Cs2 S2 Te1 Ti1 in C2/m, monoclinic; r2SCAN; mass density 3.54 g/cm3; atomisation energy per atom 3.84 eV atom⁻¹
ordered Sn0.5Ge0.5Se0.5S0.5 in Pmc21, orthorhombic; HSE06; computed band-gap energy 1.27 eV
perovskite NdScO3; HSE06 (remark: 4f levels left out); computed band-gap energy 6.15 eV [experiment: NdScO3 (Pnma): band gap 5.52 eV (film, ellipsometry)]
As1 Ga1 Ge1 O6 in P312, trigonal; r2SCAN+rVV10; average electron effective mass 0.26 mₑ
Bi1 Ca4 O1 P1 in P4/nmm, tetragonal, non-spin-polarized; r2SCAN+rVV10; volume 23.9 A^3/atom
Au2 C2 N1 V4 in P-3m1, trigonal; r2SCAN; mass density 10.32 g/cm3; energy relative to competing phases 33 meV atom⁻¹; atomisation energy per atom 5.69 eV atom⁻¹; density of states at the Fermi level 0.40 per eV per atom
Fe3 Sn7 in Im-3m, cubic; r2SCAN; maximum on-site magnetic moment 2.58 μ_B; saturation magnetization 0.00 T; unsigned degree of spin polarisation at EF 0.00 %; ferromagnetic stabilization energy relative to the lowest competing magnetic order -29 meV per magnetic atom
Ge1 Hg10 S8 Se4 Tc1 (-141) in P1, triclinic; r2SCAN+rVV10; surface energy 0.30 J/m2
Ga4 In2 S9 in P-4n2, tetragonal, antimony atom occupying a sulfur lattice site; r2SCAN+rVV10, against HSE06's band edges; donor level below the CBM 0.91 eV; Sb acceptor level above the valence band maximum 2.35 eV; energy separation between the deepest defect level and the nearest band edge 0.91 eV
Sb3Te2S in P-3m1; r2SCAN+rVV10; magnetization M 0.00 Bohr magnetons per atom
O13 Se3 Zn4 in F-43c, cubic; HSE06; magnetization M 0.00 Bohr magnetons per atom
Cs2 Pd3 S4 in Fmmm, orthorhombic; PBEsol; compression modulus 23 GPa
CsNa2Ti30Mo6N39 in P-3; r2SCAN; magnetization M 0.00 Bohr magnetons per atom
Ru4 Sc2 Sn1 Te1 (100) in P4/mmm, tetragonal; r2SCAN; surface energy 1.76 J/m2
Cu2 Li1 Se2 (001) in P-421m, tetragonal; r2SCAN; surface energy 0.42 J/m2
Al6 Cu7 In1 O14 in P63/m, hexagonal; r2SCAN; magnetization M 0.00 Bohr magnetons per atom
C4 Ge5 V8 (0001) in P-6m2, hexagonal; the study of adsorption in HSE06 (starting from r2SCAN's structures); HSE06 adsorption energy of CO -0.41 eV
Ca1 F6 Hg1 Rb2 in P21/m, monoclinic; HSE06; computed minimum direct energy gap 4.55 eV; computed band gap in the presence of spin-orbit coupling 4.27 eV
Mg in P-6m2, hexagonal; r2SCAN+rVV10; mass density 1.71 g/cm3; energy relative to competing phases 77 meV atom⁻¹; atomisation energy per atom 1.74 eV atom⁻¹; density of states at the Fermi level 0.38 per eV per atom [experiment: Mg (P63/mmc): cohesive energy 146 kJ/mol, or 1.51 eV per atom (sublimation enthalpy); Mg (hcp, P63/mmc): density 1.738 g/cm³ (293 K)]
I1 Mn1 O3 Sr2 in P4/nmm, tetragonal; r2SCAN+rVV10 (remark: the magnetic order is undecided); magnetization M 0.57 Bohr magnetons per atom
N2 Te1 Zr2 in Pnma, orthorhombic; HSE06; computed minimum direct energy gap 1.39 eV; computed band gap in the presence of spin-orbit coupling 0.62 eV
Se1 Te1 W1 (11-20) in R3m, rhombohedral; r2SCAN+rVV10; surface energy 1.08 J/m2
O4 Pb1 V1 in Pnnm, orthorhombic; r2SCAN+U; E_form -1.87 eV atom⁻¹
Al1 Pd1 Te2 (110) in I-42d, tetragonal; r2SCAN+rVV10; work function 5.10 eV